Computed values

Compound  Space group  System  Theory  Remark  Ionization energy [eV]  experiment
TiP2O6F2  P-3  sheet, 1 layer  vdW-DF3-opt2  -  8.77  -
CaCu2S2  P-3m1  (11-20) surface, 15.4 Å film  LDA  -  4.30  -
Pb$_{4}$SnSe$_{5}$ (lead tin selenide)  C2/m, No. 12  (100) facet, slab thickness = 6.2 Å  r2SCAN  -  4.49  -
CuC$_{2}$NH$_{2}$Br  P$\bar{1}$, No. 2  2D sheet, thickness 1 layer  TASK  -  4.30  -
SnO$_{2}$ (tin oxide)  Pnma, No. 62  (001) facet, slab thickness = 16.9 Å  HISS  -  9.99  SnO2 (P42/mnm): ionisation energy 8.6 eV
(11$\bar{2}$0)-oriented LiNbO3-type LiUO$_{3}$ surface  -  slab thickness = 10.8 Å  HSE06  -  5.73  -
SrZnAsF  -  (100) thin film, thickness ≈ 8 Å, Bi substituted for the outermost As  PBEsol  -  2.83  -
(001)-oriented β-CsBiS$_{2}$ surface  P2$_{1}$/c, No. 14  slab thickness = 10.8 Å  r2SCAN+SOC  -  4.55  -
(010)-oriented MgCd$_{3}$SSe$_{3}$ surface  Cm, No. 8  slab thickness = 10.6 Å  HSEsol  -  6.51  -
Hg3S2Se  Cmc21  (010) surface, 10.9 Å film  r2SCAN  -  5.68  -
BiSb5Se6Te3  Cm  sheet, 2 layers  LDA  -  5.54  -
YZnPS  -  Se-for-S substitution in a sheet, 1 out of 8  r2SCAN+D3(BJ)-ATM  -  6.52  -
(100)-oriented Ga$_{2}$BAs$_{2}$Sb surface  Imm2, No. 44  slab thickness = 5.8 Å  r2SCAN  -  5.33  -
SnS (tin sulfide)  I4/m, No. 87  (100) facet, slab thickness = 16.6 Å  HISS  -  5.75  SnS (Pnma): ionisation energy 4.71 eV (single crystal, (100) face, XPS valence band edge and secondary electron cutoff)
hafnon (HfSiO$_{4}$)  -  (110) facet, slab thickness = 9.3 Å  vdW-DF-C09  -  7.84  -
BiSbTe2Se  -  neutral Te-on-Se antisite (next to 3 Sb) in a sheet, 20-atom cell  PBEsol  doubtful  5.12  -
InSiS3  -  neutral Si-on-In antisite in a sheet, 30-atom cell  HSE12  doubtful  5.27  -
Pb3SeTe2  Pmmn  (010) surface, 9.5 Å film  HSE12  -  4.88  -
ScIn$_{3}$GaN$_{5}$ (scandium indium gallium nitride)  Imm2, No. 44  (100) facet, slab thickness = 5.2 Å  HSE06  doubtful: the cells may differ in a second way, such as a distortion that only some of them made, so their differences needn't come from the stated change  4.79  -
(100)-oriented ordered Cd$_{0.2}$Hg$_{0.8}$Te surface  Imm2, No. 44  slab thickness = 4.6 Å  HSE06  -  5.53  -
(110)-oriented full-Heusler Sr$_{2}$AuBi surface  -  slab thickness = 13.9 Å  HSE06  -  3.24  -
(100)-oriented ordered In$_{0.75}$Ga$_{0.25}$P surface  I$\bar{4}$2m, No. 121  slab thickness = 11.5 Å  LDA  -  5.42  -
SrNiO$_{3}$ (strontium nickel oxide)  P6$_{3}$mc, No. 186  (10$\bar{1}$0) facet, slab thickness = 4.6 Å  SOGGA  -  3.66  -
(010)-oriented Al$_{5}$PAsSb$_{3}$ surface  Imm2, No. 44  slab thickness = 8.4 Å  sX-LDA  -  5.27  -